{"compound": "WSi2C3", "space_group": "P3m1, trigonal", "method": "PBEsol", "volume [Å³ per atom]": 11.1}
{"compound": "zinc-blende ZnS", "method": "LDA", "volume [Å³ per atom]": 18.7, "measured": "volume = 19.09 Å³/atom (diffraction)"}
{"compound": "NiAl", "space_group": "R-3m, rhombohedral", "method": "LDA", "volume [Å³ per atom]": 12.2, "measured": "NiAl (Pm-3m): volume = 11.96 Å³/atom (diffraction)"}
{"compound": "rock-salt ScN", "method": "PBE", "volume [Å³ per atom]": 11.5, "measured": "volume = 10.94 Å³/atom (diffraction)"}
{"compound": "akimotoite (MgSiO3)", "method": "LDA", "volume [Å³ per atom]": 8.6, "measured": "volume = 8.75 Å³/atom (diffraction)"}
{"compound": "2H-Ag", "system": "4.5 GPa", "method": "LDA", "volume [Å³ per atom]": 15.6, "measured": "Ag (P63/mmc) at ambient pressure: volume = 17.81 Å³/atom (diffraction)"}
{"compound": "w-AlN", "system": "(0001) plane strained biaxially by +1.5%", "method": "r2SCAN", "volume [Å³ per atom]": 10.6, "measured": "unstrained AlN (P63mc): volume = 10.43 Å³/atom (diffraction)"}
{"compound": "Ga2AlN3", "space_group": "P3m1, trigonal", "method": "PBEsol", "volume [Å³ per atom]": 11.1}
{"compound": "tiemannite (HgSe)", "system": "8 GPa", "method": "PBE+D4", "volume [Å³ per atom]": 26.4, "measured": "HgSe (F-43m) at ambient pressure: volume = 28.15 Å³/atom (diffraction)"}
{"compound": "Al2PSb", "space_group": "P3m1, trigonal", "system": "0.5 GPa", "method": "PBEsol", "volume [Å³ per atom]": 24.4}
{"compound": "ZrHf2C3", "space_group": "Immm, orthorhombic", "method": "PBE", "volume [Å³ per atom]": 12.8}
{"compound": "half-Heusler HfNiSn", "space_group": "F-43m", "method": "PBEsol", "volume [Å³ per atom]": 18.3, "measured": "volume = 18.77 Å³/atom (diffraction)"}